Computed values

O'3-NaNiO2 (C2/m) by RPBE -> elastic constant C33 171 GPa, elastic constant C44 51.3 GPa, elastic constant C66 69.5 GPa
Mo by SCAN -> elastic constant C33 504 GPa, elastic constant C44 107 GPa, elastic constant C66 107 GPa; vs measured: C44 110 GPa (bcc, single crystal, 298 K)
MnSiO3 clinopyroxene by optB88-vdW -> elastic constant C33 237 GPa, elastic constant C44 53.5 GPa, elastic constant C66 40.3 GPa
cubic Y2O3 (Ia-3, No. 206) by r2SCAN+D4 -> elastic constant C33 224 GPa, elastic constant C44 75.2 GPa, elastic constant C66 75.2 GPa; vs measured: C44 74.6 GPa (single crystal, 295 K, Brillouin spectroscopy)
CsMnBr3 (P63/mmc, No. 194) by AM05 -> elastic constant C33 33.4 GPa, elastic constant C44 1.8 GPa, elastic constant C66 6.3 GPa; vs measured: C33 39.3 GPa (single crystal, 298 K, ultrasonic phase comparison), C44 2.9 GPa (single crystal, 298 K, ultrasonic phase comparison)
Li2O (Fm-3m) by PBE0 -> elastic constant C33 220 GPa, elastic constant C44 62.5 GPa, elastic constant C66 62.5 GPa; vs measured: C44 59 GPa (300 K, inelastic neutron scattering)
rutile-type CoF2 by PBE+D3 (remark: D3 may have made this false) -> elastic constant C33 187 GPa, elastic constant C44 33.8 GPa, elastic constant C66 82.3 GPa
γ-TiAl (P4/mmm, No. 123) by r2SCAN+D4 -> elastic constant C33 172 GPa, elastic constant C44 126 GPa, elastic constant C66 49.7 GPa
InVO4-III by r2SCAN meta-GGA -> elastic constant C33 155 GPa, elastic constant C44 48.7 GPa, elastic constant C66 36.5 GPa
AlB2-type ZrB2 (P6/mmm) by GGA-PBEsol -> elastic constant C33 453 GPa, elastic constant C44 266 GPa, elastic constant C66 264 GPa; vs measured: C33 436 GPa (single crystal, 300 K, rectangular parallelepiped resonance), C44 247.5 GPa (single crystal, 300 K), C66 255.4 GPa (single crystal, 300 K, rectangular parallelepiped resonance)
pyrite-type PtSb2 (Pa-3, No. 205) by OFR2 -> elastic constant C33 245 GPa, elastic constant C44 56.0 GPa, elastic constant C66 56.0 GPa; vs measured: C44 59 GPa (pyrite, single crystal, 298 K, ultrasonic pulse-echo)
ErPdBi (F-43m, No. 216) by BEEF-vdW -> elastic constant C33 116 GPa, elastic constant C44 37.5 GPa, elastic constant C66 37.5 GPa
EuTiO3 (Pm-3m, No. 221) by PBE0 -> elastic constant C33 361 GPa, elastic constant C44 121 GPa, elastic constant C66 121 GPa; vs measured: C44 116.3 GPa (cubic perovskite, single crystal, 288 K, resonant ultrasound spectroscopy)
gray As by vdW-DF3-opt2 -> elastic constant C33 41.8 GPa, elastic constant C44 40.8 GPa, elastic constant C66 45.1 GPa; vs measured: C33 58.7 GPa (trigonal, single crystal, 298 K), C44 22.5 GPa (trigonal, single crystal, 298 K), C66 50 GPa (single crystal, ultrasonic pulse echo)
cubic perovskite KMnF3 (Pm-3m) by BLYP -> elastic constant C33 94.0 GPa, elastic constant C44 22.9 GPa, elastic constant C66 22.9 GPa; vs measured: C44 27.27 GPa (perovskite, 293 K, sound velocity)
Mn3O4 (I41/amd, No. 141) by HSE06 hybrid DFT -> elastic constant C33 161 GPa, elastic constant C44 56.4 GPa, elastic constant C66 27.2 GPa